{"compound": "IrTe2", "space_group": "C2/m, #12", "system": "-1% biaxial strain parallel to (001)", "method": "r2SCAN meta-GGA", "cell length a [angstrom]": 19.86, "lattice constant b [angstrom]": 3.989, "unit-cell parameter c [angstrom]": 5.464, "ρ_calc [g/cm3]": 10.30, "mean distance to the closest neighbouring atom [angstrom]": 2.630, "shortest Te nearest-neighbour distance [angstrom]": 2.600, "experiment": "IrTe2 (C2/m): a = 19.945, b = 3.996, c = 5.313 Å (powder XRD, on the paper's own axes); unstrained IrTe2 (P-3m1): density 10.3 g/cm³ (X-ray density)"}
{"compound": "NbTi3Si2Ge2", "space_group": "Pmmm", "system": "+0.75% uniaxial strain along [010]", "method": "DFT (PBEsol)", "cell length a [angstrom]": 3.604, "lattice constant b [angstrom]": 4.518, "unit-cell parameter c [angstrom]": 7.501, "ρ_calc [g/cm3]": 5.954, "mean distance to the closest neighbouring atom [angstrom]": 2.593, "shortest Si nearest-neighbour distance [angstrom]": 2.599}
{"compound": "ZrMo2ReS8", "space_group": "P3m1", "system": "+1.2% biaxial strain in the (0001) plane", "method": "PBE+D3(BJ)", "cell length a [angstrom]": 3.301, "unit-cell parameter c [angstrom]": 23.69, "ρ_calc [g/cm3]": 5.389, "mean distance to the closest neighbouring atom [angstrom]": 2.445, "shortest Mo nearest-neighbour distance [angstrom]": 2.435, "distance from molybdenum to the furthest atom in its first coordination sphere [angstrom]": 2.438}
{"compound": "YbC6", "space_group": "P63/mmc, #194", "system": "-2.25% biaxial strain parallel to (0001)", "method": "DFT (PBEsol)", "cell length a [angstrom]": 4.227, "mean distance to the closest neighbouring atom [angstrom]": 1.584, "experiment": "unstrained YbC6 (stage-1 graphite intercalation compound, A-alpha-A-beta stacking, P63/mmc): a = 4.32, c = 9.14 Å"}
{"compound": "SrZn2Ge2", "space_group": "I4/mmm, #139", "system": "1.5 GPa", "method": "r2SCAN meta-GGA", "cell length a [angstrom]": 4.354, "unit-cell parameter c [angstrom]": 10.47, "ρ_calc [g/cm3]": 6.085, "mean distance to the closest neighbouring atom [angstrom]": 2.699, "shortest Zn nearest-neighbour distance [angstrom]": 2.566, "distance from zinc to the furthest atom in its first coordination sphere [angstrom]": 2.566, "experiment": "SrZn2Ge2 (I4/mmm) at ambient pressure: a = 4.37, c = 10.61 Å"}
{"compound": "ordered InP0.6As0.4", "space_group": "Cm, #8", "system": "-1.5% uniaxial strain parallel to [001]", "method": "r2SCAN meta-GGA", "cell length a [angstrom]": 14.02, "lattice constant b [angstrom]": 4.250, "unit-cell parameter c [angstrom]": 10.21, "ρ_calc [g/cm3]": 5.100, "mean distance to the closest neighbouring atom [angstrom]": 2.564, "shortest As nearest-neighbour distance [angstrom]": 2.618}
{"compound": "ordered K0.5Li0.5TaO3", "space_group": "Pmm2, #25", "method": "DFT (PBEsol)", "cell length a [angstrom]": 3.969, "lattice constant b [angstrom]": 7.935, "unit-cell parameter c [angstrom]": 3.980, "ρ_calc [g/cm3]": 6.676, "mean distance to the closest neighbouring atom [angstrom]": 2.027}
{"compound": "ordered W0.25Mo0.75Se2", "space_group": "P-6m2, #187", "method": "rev-vdW-DF2", "cell length a [angstrom]": 3.303, "unit-cell parameter c [angstrom]": 26.08, "ρ_calc [g/cm3]": 7.439, "mean distance to the closest neighbouring atom [angstrom]": 2.541}